First-principles data

Cl1 Na1 O2 (space group C2/c) | DFT-HSE06 | calculated minimum direct energy gap: 4.288 eV
Cs4TlCl5 (space group I4), +2.4% uniaxial strain along [100] | N12-SX | calculated minimum direct energy gap: 5.295 eV
Se3 Sr2 (space group I4_1md), 4 GPa | mBJ | calculated minimum direct energy gap: 0.881 eV
Ba2 Ge1 O4 (space group I4/mmm) | sX-LDA | calculated minimum direct energy gap: 4.342 eV
Cu3 S5 Se1 Y3 (space group P31m) | SOGGA | calculated minimum direct energy gap: 0.575 eV
NiAs-type MgTe (space group P6_3/mmc), shear strain of +1.5% between the [1-100] and [11-20] directions | DFT-HSE06 | calculated minimum direct energy gap: 2.700 eV; vs experiment: unstrained MgTe (F-43m): band gap = 3.6 eV
15R-SiC (space group R3m) | TPSSh | calculated minimum direct energy gap: 3.910 eV; vs experiment: SiC (3C, F-43m): smallest direct gap = 6.0 eV (298 K)
layered hexagonal MgMoN2, (10-10) plane strained biaxially by +3% | rev-vdW-DF2 | calculated minimum direct energy gap: 1.510 eV
SiSSe (space group Ima2), +1% biaxial strain in the (010) plane | HSE06+D3 | calculated minimum direct energy gap: 3.804 eV
Ba4PBiO (space group I4mm), +1.5% shear strain between [100] and [001] | rSCAN | calculated minimum direct energy gap: 0.822 eV
Ge5 S1 Se3 Te1 (space group R3m), (0001) plane strained biaxially by -0.5% | HSEsol | calculated minimum direct energy gap: 0.634 eV
La2 O2 S3 Sr2 (space group C2/m) | DFT-HSE06 | calculated minimum direct energy gap: 3.364 eV